crystal	symmetry	system	functional	remark	result	experimental value
SiS2	P3221	-	HISS	-	average volume per atom 21.3 Å3/atom	SiS2 (I-42d): volume = 21.34 Å³/atom (diffraction)
KCuS	P6̄m2	-	WC	-	m_h* (harmonic average over directions) 0.398 m_e	-
MgCdHgSe3	P-4m2	-	DFT (PBEsol)	-	electron band mass 0.06 m_e	-
Sc2RhZn	Fm-3m	-	PBEsol+DMFT	-	maximum long-time d-shell magnetic moment in the paramagnetic phase 0.050 μ_B; largest instantaneous d-shell moment m_inst 1.178 μ_B; m*/m_band 1.020	-
K₃NaMoWO₈	P3m1	+1% uniaxial strain along [11-20]	MACE-MPA-0 (machine-learned potential)	doubtful: the cells may differ in a second way, such as a distortion that only some of them made, so their differences needn't come from the stated change; without LO-TO splitting	highest optical phonon frequency at Γ 878 cm^-1	-
Sc₄IrAu	P4/mmm	-	DFT (PBEsol)	-	formation enthalpy -0.56 eV/atom	-
MgSnN2	P3m1	-	TASK	-	electron band mass 0.13 m_e	-
VAu₃	R3̄m	-	optB86b-vdW	-	electronic density of states near the Fermi level (within about 0.4 eV) 1.005 states/eV per atom; spin polarization near E_F 54.26 %; largest local magnetic moment (spin contribution) 2.494 μ_B	-